C10H10Cl6N2O2U (P-1): calculated and measured properties

Volume
- experiment: 14.89 Å³/atom (293 K, diffraction)
- calculated, r2SCAN+rVV10: 14.15 Å³/atom